DFT results

beta-In2Se3 (space group R-3m) / PBE+D3 (remark: doubtful) / density of states within about 0.2 eV of the Fermi level 0.089 states/eV per atom
BaTiTe2H2 (space group Pmm2), (100) in-plane biaxial strain of +2.25% / GGA-PBE / volume 21.1 Å³/atom
BaSrZr2O6 (space group P4/mmm) / PET-OMat-S (machine-learned potential) / elastic constant C44 76.62 GPa / Poisson's ratio (Hill average) 0.251 / longitudinal speed of sound in a polycrystal 6.904 km/s / transverse speed of sound in a polycrystal 3.980 km/s / elastic Debye temperature 535.1 K
Fe2PtNi (space group R3m) / MACE-MPA-0 (machine-learned potential) / lowest optical phonon at the zone centre (negative if imaginary) 66.61 cm⁻¹
KNiTlF6 (space group Imma) / PBE+U / volume 18.1 Å³/atom
molybdenum (Mo) (space group Im-3m) / GGA-PBEsol / bulk modulus 279 GPa; vs observed: bulk modulus 262 GPa
TaV3N4 (space group R-3m) / GGA-PBE / density 8.697 g/cm³ / mean distance to the nearest neighbour 2.090 Å / lattice constant a 2.977 Å / lattice constant c 29.10 Å / mean distance from the V site to its 6 nearest neighbours 2.080 Å
Ag3Sb (space group Pmmn) / CHGNet 0.3.0 (machine-learned potential) / volume 19.9 Å³/atom; vs observed: volume 19.03 Å³/atom (diffraction)
scandium orthoaluminate (ScAlO3) (space group R32) / SevenNet-l3i5 (machine-learned potential) / volume 10.3 Å³/atom; vs observed: ScAlO3 (Pnma): volume 9.30 Å³/atom (293 K, diffraction)
TaVSe5 (space group I4mm), P = 3 GPa / GGA-PBE / volume 34.9 Å³/atom
KLaRu2Se6 (space group P4/mmm) / SevenNet-l3i5 (machine-learned potential) / formation energy -0.66 eV/atom
InGa2AlSe6 (space group R3), -3% uniaxial strain parallel to [0001] / DFT-LDA (remark: doubtful: the k-mesh, or the interpolation on it, may be too coarse) / density of states within about 0.2 eV of the Fermi level 0.012 states/eV per atom